SrMg3Cu2 (space group P6/mmm, no. 191) by DFT-r2SCAN -> DOS near E_F (about ±0.2 eV) 0.527 states/eV per atom, Drude ħω_p (rms average over x, y and z) 5.893 eV, Drude plasma frequency for light polarized in the basal plane 5.152 eV, c-axis unscreened plasma energy 7.148 eV, orientationally averaged ρλ figure of merit 11.36 10⁻¹⁶ Ω m², ab-plane ρ × λ 13.88 10⁻¹⁶ Ω m²
LaCu4In (space group F-43m, no. 216) by PET-OMat-S (machine-learned potential) -> frequency of the lowest Γ-point optical mode (negative values denote imaginary frequencies) 99.84 cm^-1
In4BP5 (space group R3m, no. 160) by PET-OMat-S (machine-learned potential) -> C44 29.70 GPa, ν_VRH 0.347, Vickers hardness H_V from an empirical formula 3.316 GPa, longitudinal wave speed c_L in a polycrystal 4.609 km/s, polycrystalline transverse sound velocity 2.230 km/s, Debye temperature from elastic constants 260.5 K
CsRbLi4BiSb (space group Pmm2, no. 25) by mBJ -> electron effective mass m* 0.27 mₑ
rock-salt GaN, (111)-plane biaxial strain: -3% by DFT-HSE06 -> calculated bandgap energy 2.2 eV [observed: unstrained GaN (wurtzite, P63mc): band gap 3.5 eV (300 K)]
CaCo3SnGe (space group P-6m2, no. 187) by DFT-r2SCAN (remark: without LO-TO splitting) -> highest phonon wavenumber at q = 0 (without LO–TO splitting) 309 cm^-1
K3In2Br5 (space group I4/mmm, no. 139) by DFT-PBEsol -> Debye temperature from elastic constants 146.6 K
SnGe4C (space group P3m1) by DFT-HSE06 -> calculated bandgap energy 0.0 eV
cinnabar-type CdTe, [1-100] axis strained uniaxially by +0.5% by DFT-HSE06 (remark: without LO-TO splitting) -> highest phonon wavenumber at q = 0 (without LO–TO splitting) 161 cm^-1 [observed: unstrained CdTe (F-43m): highest zone-centre phonon 141 cm⁻¹ (Raman scattering)]
InAl2N2P (space group Cm, no. 8) by vdW-DF-cx -> calculated bandgap energy 0.0 eV
CuNiP (space group P4/nmm, no. 129) by DFT-PBEsol -> frequency of the lowest Γ-point optical mode (negative values denote imaginary frequencies) 70.97 cm^-1
SrMgScPt2 (space group I-4m2) by PET-OMat-S (machine-learned potential) -> C44 25.52 GPa, ν_VRH 0.334, longitudinal wave speed c_L in a polycrystal 3.735 km/s, polycrystalline transverse sound velocity 1.863 km/s, Debye temperature from elastic constants 219.4 K